Within r2SCAN+D3(BJ), monoclinic PtS4Se2Ta2 (C2/m, no. 12) is found to have a unit-cell edge length a of 12.18 Å, a lattice constant b of 3.305 Å, a c-axis length of 9.962 Å, a density of 7.698 g/cm³, an average nearest-neighbor distance ⟨d_NN⟩ of 2.423 Å and a lattice parameter β (conventional cell) of 114.9 degrees.

Within r2SCAN, triclinic intermetallic MgNiZn11 (P-1, no. 2) (remark: doubtful: the cells may differ in a second way, such as a distortion that only some of them made, so their differences needn't come from the stated change) is found to have a unit-cell edge length a of 5.055 Å, a lattice constant b of 6.526 Å and a c-axis length of 6.576 Å.

Cs substituting for K in K2H4CdCr2O10 (P-1) (16.7% Cs) was studied in HSE06, where its unit-cell edge length a equals 5.961 Å, its lattice constant b equals 6.597 Å, its c-axis length equals 7.811 Å, its avg. dopant–NN distance (9 neighbors) equals 3.046 Å and its change in cell volume per atom equals 2.324 %.

Within HSE06, monoclinic barium vanadium oxide (Ba2V3O9) (P21, no. 4) is found to have a unit-cell edge length a of 8.436 Å, a lattice constant b of 5.877 Å, a c-axis length of 9.373 Å and a lattice parameter β (conventional cell) of 114.6 degrees. In experiments on it, a = 8.117, b = 5.97, c = 9.29 Å (single crystal, single-crystal diffraction, on the paper's own axes).

Within r2SCAN, Ta substituting for Nb (site 2 of 6) in Nb6WCN6 (P3m1) (5.56% Ta) is found to have a unit-cell edge length a of 2.947 Å, a c-axis length of 20.12 Å, an avg. dopant–NN distance (6 neighbors) of 2.218 Å and a change in cell volume per atom of -0.021 %.

B substituting for C in C (P6/mmm) (1 in 36) was studied in r2SCAN+rVV10, where its unit-cell edge length a equals 2.468 Å, its c-axis length equals 3.498 Å, its avg. dopant–NN distance (3 neighbors) equals 1.479 Å and its change in cell volume per atom equals 0.935 %.

tetragonal tin sulfide (SnS2) (I41/amd, no. 141) was studied in r2SCAN, where its unit-cell edge length a equals 7.382 Å and its c-axis length equals 10.43 Å.

A Ta atom occupying a Sn lattice site in tetragonal As4Cd2SiSn (I-4, no. 82) (1/4 substitution) was studied in r2SCAN, where its unit-cell edge length a equals 6.004 Å, its c-axis length equals 11.50 Å, its avg. dopant–NN distance (4 neighbors) equals 2.499 Å and its change in cell volume per atom equals -0.752 %.

Ga2BN3 (Imm2) was studied in r2SCAN, where its unit-cell edge length a equals 2.959 Å, its lattice constant b equals 8.888 Å and its c-axis length equals 4.275 Å.

Within r2SCAN, cubic osmium silicide (OsSi) (Pm-3m, no. 221) is found to have a unit-cell edge length a of 2.935 Å. Experimentally, it has a = 2.96 Å (B2).

A S atom occupying a Se lattice site (site 1 of 2) in orthorhombic barium gallium selenide (BaGa2Se4) (Cccm, no. 66) (1/16 substitution) was studied in r2SCAN, where its unit-cell edge length a equals 6.282 Å, its lattice constant b equals 11.37 Å, its c-axis length equals 11.45 Å, its avg. dopant–NN distance (2 neighbors) equals 2.302 Å and its change in cell volume per atom equals -0.666 %.

Within r2SCAN, As substituting for S (next to 2 Cu and 2 Zr) in a sheet of Cu2ZrS3 (1 in 18) is found to have a unit-cell edge length a of 3.643 Å, a lattice constant b of 11.02 Å, a separation of the outermost nuclei along the surface normal of 3.259 Å, an avg. dopant–NN distance (4 neighbors) of 2.534 Å and a change in the in-plane area per atom of -0.065 %.

monoclinic Ga3In3SeTe5 (Cm, no. 8) was studied in r2SCAN+D3(BJ), where its unit-cell edge length a equals 18.00 Å, its lattice constant b equals 4.144 Å and its c-axis length equals 10.62 Å.

Within r2SCAN, Sn substituting for Mg in Ca4MgIn3 (R-3m) (1 in 4) is found to have a unit-cell edge length a of 5.448 Å, a c-axis length of 26.69 Å, an avg. dopant–NN distance (14 neighbors) of 3.562 Å and a change in cell volume per atom of -0.524 %.

Within r2SCAN+D3(BJ), a Be atom occupying a Ga lattice site in beta-GaSe (P63/mmc, no. 194) (dopant: Be, 6.25%) is found to have a unit-cell edge length a of 3.753 Å, a c-axis length of 15.72 Å, an avg. dopant–NN distance (4 neighbors) of 2.269 Å and a change in cell volume per atom of -2.131 %.

Within r2SCAN, tetragonal hafnium niobium carbide (Hf2NbC3) (I4/mmm, no. 139) is found to have a unit-cell edge length a of 3.241 Å, a c-axis length of 13.71 Å, a density of 11.21 g/cm³, an average nearest-neighbor distance ⟨d_NN⟩ of 2.262 Å and a separation of the closest pair of atoms of 2.249 Å.

Within r2SCAN, W substituting for Sc in rock-salt ScS (Fm-3m) (1 in 16) is found to have a unit-cell edge length a of 5.201 Å, an avg. dopant–NN distance (6 neighbors) of 2.614 Å and a change in cell volume per atom of -0.510 %.

A Se atom occupying a vanadium lattice site in orthorhombic calcium vanadium oxide (CaV2O5) (Pmmn, no. 59) (1/8 substitution) was studied in PBEsol, where its unit-cell edge length a equals 3.601 Å, its lattice constant b equals 11.42 Å, its c-axis length equals 4.866 Å, its mean dopant–nearest-neighbour distance equals 1.678 Å and its change in cell volume per atom equals 2.269 %.

thortveitite (O7Sc2Si2) (C2/m, no. 12) was studied in r2SCAN, where its unit-cell edge length a equals 6.524 Å, its lattice constant b equals 8.520 Å, its c-axis length equals 4.694 Å, its density equals 3.368 g/cm³, its average nearest-neighbor distance ⟨d_NN⟩ equals 1.710 Å and its lattice parameter β (conventional cell) equals 102.7 degrees. When it is measured, a = 6.505, b = 8.501, c = 4.68 Å (295 K, powder X-ray diffraction, on the paper's own axes) and the density is 3.3 g/cm³ (thortveitite).

Nb substituting for Ta (site 1 of 3) in a sheet of Ta5S8 (1 in 10) was studied in r2SCAN, where its unit-cell edge length a equals 3.274 Å, its lattice constant b equals 5.775 Å, its separation of the outermost nuclei along the surface normal equals 9.574 Å, its avg. dopant–NN distance (6 neighbors) equals 2.501 Å and its change in the in-plane area per atom equals 0.128 %.

P substituting for O in CuO (P42/mmc) (25% P) was studied in r2SCAN, where its unit-cell edge length a equals 3.067 Å, its c-axis length equals 5.249 Å, its avg. dopant–NN distance (4 neighbors) equals 2.167 Å and its change in cell volume per atom equals 15.06 %.

Ni substituting for Zn (next to 1 Pd and 2 Zn) in Ba3Pd2Zn4 (C2/m) (1 in 12) was studied in r2SCAN, where its unit-cell edge length a equals 12.12 Å, its lattice constant b equals 4.454 Å, its c-axis length equals 9.068 Å, its avg. dopant–NN distance (3 neighbors) equals 2.473 Å and its change in cell volume per atom equals -1.375 %.

Within PBEsol, orthorhombic manganese rhodium silicide (Mn2Rh3Si) (Cmmm, no. 65) is found to have a unit-cell edge length a of 4.191 Å, a lattice constant b of 12.61 Å, a c-axis length of 5.978 Å, a density of 9.394 g/cm³, an average nearest-neighbor distance ⟨d_NN⟩ of 2.533 Å and a separation of the closest pair of atoms of 2.490 Å.

monoclinic intermetallic Ir2Co (C2/m, no. 12) was studied in r2SCAN, where its unit-cell edge length a equals 9.696 Å, its lattice constant b equals 2.692 Å, its c-axis length equals 6.293 Å, its density equals 18.51 g/cm³, its average nearest-neighbor distance ⟨d_NN⟩ equals 2.587 Å and its lattice parameter β (conventional cell) equals 104.3 degrees.

tetragonal intermetallic TiRu5Al4 (P4/mmm, no. 123) was studied in r2SCAN, where its unit-cell edge length a equals 3.006 Å and its c-axis length equals 14.95 Å.

tetragonal zinc gallium tin nitride (ZnGa2SnN4) (I-4, no. 82) was studied in r2SCAN, where its unit-cell edge length a equals 4.638 Å and its c-axis length equals 9.197 Å.

Within r2SCAN, Si substituting for Ga in GaVO4 (Pnc2) (25% Si) is found to have a unit-cell edge length a of 4.716 Å, a lattice constant b of 4.389 Å, a c-axis length of 5.475 Å, an avg. dopant–NN distance (6 neighbors) of 1.812 Å and a change in cell volume per atom of -3.213 %.

Within r2SCAN, an Ag atom occupying a Ru lattice site (site 11 of 11) in trigonal intermetallic Ru11Rh3 (P3m1, no. 156) (dopant: Ag, 3.03%) is found to have a unit-cell edge length a of 2.705 Å, a c-axis length of 30.08 Å, an avg. dopant–NN distance (12 neighbors) of 2.721 Å and a change in cell volume per atom of 0.512 %.

Within r2SCAN, a Pb atom occupying an Al lattice site (4-fold site) in tetragonal intermetallic CaAgAl6 (P4/mmm, no. 123) (1/24 substitution) is found to have a unit-cell edge length a of 4.331 Å, a c-axis length of 8.699 Å, an avg. dopant–NN distance (4 neighbors) of 2.789 Å and a change in cell volume per atom of 2.512 %.

A Pd atom occupying a Li lattice site (site 2 of 3) in rhombohedral F4HLi5 (R-3m, no. 166) (1/20 substitution) was studied in r2SCAN, where its unit-cell edge length a equals 2.836 Å, its c-axis length equals 35.73 Å and its change in cell volume per atom equals 3.950 %.

trigonal intermetallic AuAg (P-3m1, no. 164) was studied in r2SCAN, where its unit-cell edge length a equals 2.880 Å, its c-axis length equals 9.687 Å, its density equals 14.55 g/cm³, its average nearest-neighbor distance ⟨d_NN⟩ equals 2.880 Å and its separation of the closest pair of atoms equals 2.880 Å.

An As atom occupying a Sn lattice site (site 4 of 6) in trigonal intermetallic AuCuInSn3 (P3m1, no. 156) (1/18 substitution) was studied in r2SCAN, where its unit-cell edge length a equals 4.353 Å, its c-axis length equals 17.02 Å, its avg. dopant–NN distance (3 neighbors) equals 2.515 Å and its change in cell volume per atom equals -0.511 %.